First-principles data

According to PBE0@PBE, tetragonal ordered MgS0.8Te0.2 [I4/m] has a calculated smallest direct gap of 3.762 eV.
At the HSE06 level, tetragonal ordered Sr0.5Ca0.5SnO3 [P4/mmm] shows a calculated smallest direct gap of 2.888 eV.
According to PBE, PbV2O6 [Pnma] (+3.6% shear strain between [001] and [010]) has a calculated smallest direct gap of 2.038 eV. When unstrained PbV2O6 (Pnma) is measured, the band gap is 2.6 eV.
According to rVV10, orthorhombic ordered W0.25Mo0.75Se0.5Te1.5 [Imm2] (+2.25% shear strain between [001] and [100]) (remark: doubtful: the k-points may have missed a band edge, or a crossing of bands) has a calculated smallest direct gap of 0.733 eV.